Computed values

compound & space group & experiment & theory & calculated band gap [eV] \\
\hline
BaCu2ThS4 & C2/m & - & HSE & 1.79 \\
VBa$_2$Se$_4$ & P2$_1$/m, monoclinic & - & HSE & 1.68 \\
ordered In$_{0.25}$Ga$_{0.75}$N & P$\bar{4}$3m, cubic & In0.25Ga0.75N (alloy, P63mc): band gap 2.55 eV (film, 105 nm, 295 K, optical transmission) & r²SCAN & 1.37 \\
UOTe & P4/nmm, tetragonal & band gap 0 eV (a metal, no gap) & r²SCAN & 0.00 \\